Simulation summary

DFT-LDA predicts that Rb2PdTe2 (space group Immm) (+1.5% biaxial strain in the (001) plane) has a lattice constant a of 4.025 angstrom, a b lattice parameter of 7.951 angstrom, a c of 10.33 angstrom, a volumetric mass density of 5.353 g/cm³, an average nearest-neighbor distance of 3.001 angstrom and a shortest Pd–neighbor distance in the first coordination shell of 2.624 angstrom.
GFN1-xTB (tight binding) gives fcc palladium (+2% biaxial strain in the (001) plane) a cell volume per atom of 15.9 Å³/atom. Experimentally, unstrained Pd (Fm-3m) has a volume of 14.75 Å³/atom (diffraction).
DFT (r2SCAN) gives ordered Sc₀.₅In₀.₅N (space group P3̄m1) (remark: doubtful: it includes the strain energy of another functional's geometry) a total-energy difference E − E(ordered P3m1) of -7.562 meV atom⁻¹.
PET-OMAD-S (machine-learned potential) predicts that orthorhombic nickel germanide (space group Pnma) (-1% uniaxial strain along [010]) has a cell volume per atom of 13.1 Å³/atom. In the lab, unstrained NiGe (Pnma) shows a volume of 13.40 Å³/atom (diffraction).
DFT (PBEsol) predicts that Si₉C (space group Cm) has a ΔH_f of 0.10 eV atom⁻¹.
DFT (PBEsol) gives ordered TiGe₀.₂₅Si₁.₇₅ (space group C2) (+1% uniaxial strain along [001]) (remark: doubtful: the average over energy may be far from the value at the Fermi level itself, and can even change the other way) a density of electronic states g(E) within roughly 0.4 eV on either side of the Fermi level of 0.359 states/eV per atom.
PET-MAD-S 1.6 (machine-learned potential) predicts that InGa2Bi3 (space group P3m1) has a ΔH_f of -0.04 eV atom⁻¹.
HSE06@PBE predicts that TaBiBa₂O₆ (space group R3̄) has a theoretical minimum direct band gap of 3.796 eV. When TaBiBa2O6 (R-3) is measured, the band gap is 3.2 eV (film, 40 nm, optical absorption).
PET-OMAD-S+D3(BJ) (machine-learned potential) predicts that ordered In₀.₅Ga₀.₅Se (space group P3̄m1) (-1.2% biaxial strain in the (0001) plane) has a total energy per atom referenced to zero strain of 2.259 meV atom⁻¹ and an avg. in-plane stress (+ = tension) of -1.248 GPa.
WC predicts that rutile magnesium fluoride (space group P4₂/mnm) (-4.5% uniaxial strain along [100]) has a lowest optical phonon frequency at Γ (imaginary shown as negative) of 73.46 1/cm.
DFT (PBEsol) gives InGaSbBi (space group R3m) (+1.5% biaxial strain in the (10-10) plane) a theoretical E_g of 0.00 eV.
DFT (PBEsol) predicts that InNaO (space group P4/mmm) (+1% biaxial strain in the (001) plane) has a cell volume per atom of 16.9 Å³/atom.
MACE-MPA-0 (machine-learned potential) predicts that RhCo6Ni5 (space group P3m1) (-0.8% uniaxial strain along [0001]) has a cell volume per atom of 11.3 Å³/atom.
DFT (PBEsol) gives VTiHf₂O₈ (space group Cm) (+3.6% biaxial strain in the (001) plane) a cell volume per atom of 13.7 Å³/atom.
PET-OMat-S (machine-learned potential) predicts that Fe₃Cr (space group R3̄m) (remark: not the ground state) has a cell volume per atom of 10.8 Å³/atom.
DFT (r2SCAN) gives 3R-tungsten disulfide (space group R3m) (remark: doubtful: it includes the strain energy of another functional's geometry) an energy relative to the 2H phase of 2.01 meV atom⁻¹.